Formula; Symmetry; Case; Method; Remark; Result; experimental value
K₂AsHF₆; P1; -; HSE06; -; "theoretical widest gap near the Fermi level 6.577 eV; theoretical gap between filled and empty levels 6.577 eV"; -
Ga₅In₃P₈; Fmm2; Ge on the Ga site (GeGa) (site 1 of 4), 1 in 10; r2SCAN; -; "theoretical widest gap near the Fermi level 1.179 eV; theoretical gap between filled and empty levels 0.000 eV"; -
LiCdPSe4; I-4; -; optB88-vdW; -; "theoretical widest gap near the Fermi level 2.030 eV; theoretical gap between filled and empty levels 2.030 eV"; -
K₂HTiF₇; P2₁/m; -; LDA; -; "theoretical widest gap near the Fermi level 4.997 eV; theoretical gap between filled and empty levels 4.997 eV"; -
K2NaInBr4; P2/m; neutral O interstitial, 32-atom cell; PBE0-1/3; -; "theoretical widest gap near the Fermi level 4.198 eV; theoretical gap between filled and empty levels 4.198 eV"; -
wurtzite BP; -; Ni on the B site (NiB), 1 in 36; LDA; doubtful; theoretical widest gap near the Fermi level 0.215 eV; undoped BP (zinc blende, F-43m): band gap = 2.0 eV
chalcopyrite GaCuS₂; -; Fe on the Ga site (FeGa), 1 in 8; HISS; -; "theoretical widest gap near the Fermi level 1.706 eV; theoretical gap between filled and empty levels 1.706 eV; net spin moment of the cell 5 μB; largest spin moment on one atom 3.942 μB"; undoped GaCuS2 (chalcopyrite, I-42d): band gap = 2.5 eV
AlScO₃ perovskite; Pnma; P on the Al site (PAl), 1 in 8; HSE06; -; "theoretical widest gap near the Fermi level 3.706 eV; theoretical gap between filled and empty levels 3.706 eV"; -
Sn₂CaBaO₆; Pmn2₁; -; GW (G0W0 from HSE06); -; "theoretical widest gap near the Fermi level 3.980 eV; theoretical gap between filled and empty levels 3.980 eV"; -
tetradymite-type Sb₂SeTe₂; -; In on the Sb site (InSb), 1 in 14; r2SCAN+D3(BJ); -; "theoretical widest gap near the Fermi level 0.489 eV; theoretical gap between filled and empty levels 0.489 eV"; undoped Sb2SeTe2 (R-3m): band gap = 0.34 eV (296 K, optical transmission)
CdPb₅Se₃Te₃; P1; Bi on the Te site (BiTe) (next to 1 Cd and 5 Pb), 1 in 6; PBEsol; -; "theoretical widest gap near the Fermi level 0.338 eV; theoretical gap between filled and empty levels 0.000 eV"; -
Rb2LiLuCl6; Fm-3m; neutral Cl vacancy, 40-atom cell; RS-DDH; -; "theoretical widest gap near the Fermi level 4.806 eV; theoretical gap between filled and empty levels 2.713 eV; net spin moment of the cell 1 μB; largest spin moment on one atom 0.109 μB"; -